Ta3NbN4 in Imm2, +0.5% biaxial strain in the (010) plane by DFT (PBEsol) -> mean density of states in a window of roughly ±0.2 eV centred on E_F 0.051 states/eV per atom, energy relative to the unstrained structure 1.256 meV/atom, avg. in-plane stress (+ = tension) 3.993 GPa
V₂PdCu in #123, +4.5% shear strain between [001] and [110] by DFT (LDA) -> mean density of states in a window of roughly ±0.2 eV centred on E_F 1.011 states/eV per atom, ⟨v_F⟩ 3.072 10⁵ m/s
W in Fd-3m, +0.75% biaxial strain in the (001) plane by r2SCAN+rVV10 -> mean density of states in a window of roughly ±0.2 eV centred on E_F 1.351 states/eV per atom
Ni₄InSn₂Sb in #139 by DFT (LDA) -> mean density of states in a window of roughly ±0.2 eV centred on E_F 0.614 states/eV per atom
Ba4Ni in Fdd2 by DFT (r2SCAN) -> mean density of states in a window of roughly ±0.2 eV centred on E_F 0.826 states/eV per atom
Nb₃Ru₄In in #166, -0.75% biaxial strain in the (0001) plane by rMS-RPBEl -> mean density of states in a window of roughly ±0.2 eV centred on E_F 1.017 states/eV per atom
Ni₂CuPb in #225 by DFT (PBEsol) -> mean density of states in a window of roughly ±0.2 eV centred on E_F 0.578 states/eV per atom, ⟨v_F⟩ 5.795 10⁵ m/s, c11 150.5 GPa, c12 155.5 GPa, c44 66.64 GPa
MnCuS2 in R-3m by DFT (PBEsol) -> mean density of states in a window of roughly ±0.2 eV centred on E_F 0.347 states/eV per atom, ⟨v_F⟩ 2.589 10⁵ m/s, spin polarization near E_F -54.65 %, highest spin moment of any atom 1.986 Bohr magnetons, local orbital moment on the most magnetic species 0.013 Bohr magnetons
Mg2Cu in Fm-3m by hybrid DFT (HSE06) -> mean density of states in a window of roughly ±0.2 eV centred on E_F 0.390 states/eV per atom, ⟨v_F⟩ 11.66 10⁵ m/s
TaTi in P4/nmm, -1.5% biaxial strain in the (100) plane by SCAN -> mean density of states in a window of roughly ±0.2 eV centred on E_F 1.695 states/eV per atom, ⟨v_F⟩ 3.482 10⁵ m/s, energy relative to the unstrained structure 4.753 meV/atom, avg. in-plane stress (+ = tension) -2.364 GPa
AgAl₂Se₄ in #111 by hybrid DFT (HSE06) -> mean density of states in a window of roughly ±0.2 eV centred on E_F 0.449 states/eV per atom, G_VRH 12.77 GPa, Hill-averaged Young's modulus 34.26 GPa, c11 55.20 GPa, c12 41.00 GPa, c13 22.40 GPa
MgPt₅Al₂ in #139 by v2-sregTM -> mean density of states in a window of roughly ±0.2 eV centred on E_F 0.315 states/eV per atom
Sc6MgZnN2 in R32 by AM05 (remark: doubtful: the average over energy may be far from the value at the Fermi level itself, and can even change the other way) -> mean density of states in a window of roughly ±0.2 eV centred on E_F 0.967 states/eV per atom
Co₇Pd in #187 by DFT (r2SCAN) -> mean density of states in a window of roughly ±0.2 eV centred on E_F 0.771 states/eV per atom, spin polarization near E_F -68.07 %, highest spin moment of any atom 1.888 Bohr magnetons
AlB₄NP₄ in #160 by GFN1-xTB (tight binding) -> mean density of states in a window of roughly ±0.2 eV centred on E_F 0.092 states/eV per atom
Co₂AlSn₂ in #164, +2% biaxial strain in the (10-10) plane by r2SCAN+rVV10 -> mean density of states in a window of roughly ±0.2 eV centred on E_F 0.333 states/eV per atom, energy relative to the unstrained structure 9.901 meV/atom, avg. in-plane stress (+ = tension) 4.948 GPa
RuCo₄Al₅ in #123 by DFT (PBEsol) -> mean density of states in a window of roughly ±0.2 eV centred on E_F 0.386 states/eV per atom, G_VRH 124.9 GPa, Hill-averaged Young's modulus 309.3 GPa, c11 324.6 GPa, c12 131.0 GPa, c13 130.6 GPa
MnCo2Ge in Fm-3m, +2% biaxial strain in the (111) plane by rVV10 -> mean density of states in a window of roughly ±0.2 eV centred on E_F 0.330 states/eV per atom, ⟨v_F⟩ 4.934 10⁵ m/s, spin polarization near E_F 98.54 %, highest spin moment of any atom 2.977 Bohr magnetons; vs lab value: unstrained MnCo2Ge (Fm-3m): ordered moment 3.25 μB (for Mn, XMCD)
VNb2CN2 in P-3m1, on the lattice of TaNb2CN2 by LDA (VWN) -> mean density of states in a window of roughly ±0.2 eV centred on E_F 0.670 states/eV per atom, highest spin moment of any atom 0.000 Bohr magnetons
YAgCuSn in #216 by hybrid DFT (HSE06) -> mean density of states in a window of roughly ±0.2 eV centred on E_F 0.244 states/eV per atom
Y₂Co₄Si₃P in #99, +2% uniaxial strain along [110] by hybrid DFT (HSE06) -> mean density of states in a window of roughly ±0.2 eV centred on E_F 0.273 states/eV per atom, spin polarization near E_F 20.25 %, highest spin moment of any atom 0.893 Bohr magnetons
Ba₃NbO₅ in #71 by vdW-DF-C09 -> mean density of states in a window of roughly ±0.2 eV centred on E_F 0.449 states/eV per atom
ScTiSnN in #164 by TPSS -> mean density of states in a window of roughly ±0.2 eV centred on E_F 0.482 states/eV per atom
Rh4CoAl5 in P4/mmm by r2SCAN+SOC -> mean density of states in a window of roughly ±0.2 eV centred on E_F 0.223 states/eV per atom, highest spin moment of any atom 0.709 Bohr magnetons, largest absolute orbital contribution to an atom's magnetic moment 0.021 Bohr magnetons
Ti₂BAs in #63, on the lattice of Zr2BAs by hybrid DFT (HSE06) -> mean density of states in a window of roughly ±0.2 eV centred on E_F 0.368 states/eV per atom
Sc₂FeCo₃ in #166 by hybrid DFT (HSE06) -> mean density of states in a window of roughly ±0.2 eV centred on E_F 0.391 states/eV per atom, spin polarization near E_F -36.67 %, highest spin moment of any atom 2.994 Bohr magnetons
Ni₃AuInBi in #187 by HISS+SOC -> mean density of states in a window of roughly ±0.2 eV centred on E_F 0.306 states/eV per atom
Au5Zn3 in P4/mmm, +1.5% biaxial strain in the (001) plane, other dimensions held by r2SCAN+D4 -> mean density of states in a window of roughly ±0.2 eV centred on E_F 0.227 states/eV per atom, energy relative to the unstrained structure 6.056 meV/atom, avg. in-plane stress (+ = tension) 3.921 GPa
Zr₃TiAs₄ in #156, at 7.5 GPa by r2SCAN+SOC -> mean density of states in a window of roughly ±0.2 eV centred on E_F 0.321 states/eV per atom
CsRbLaRuO₆ in #216 by revTPSS -> mean density of states in a window of roughly ±0.2 eV centred on E_F 0.556 states/eV per atom
HfTi₅Sn₂O in #8, on the lattice of Ti5CrSn2O by SOGGA -> mean density of states in a window of roughly ±0.2 eV centred on E_F 0.815 states/eV per atom
TaTi2S2Se4 in Cm by DFT (LDA) -> mean density of states in a window of roughly ±0.2 eV centred on E_F 0.465 states/eV per atom